double perovskite barium calcium tungstate in Fm-3m / DD-r²SCANH with spin-orbit coupling / calculated band gap: 5.20 eV [observed: Ba2CaWO6 (I4/m): optical gap = 3.6 eV (at room temperature, from the onset of optical absorption)]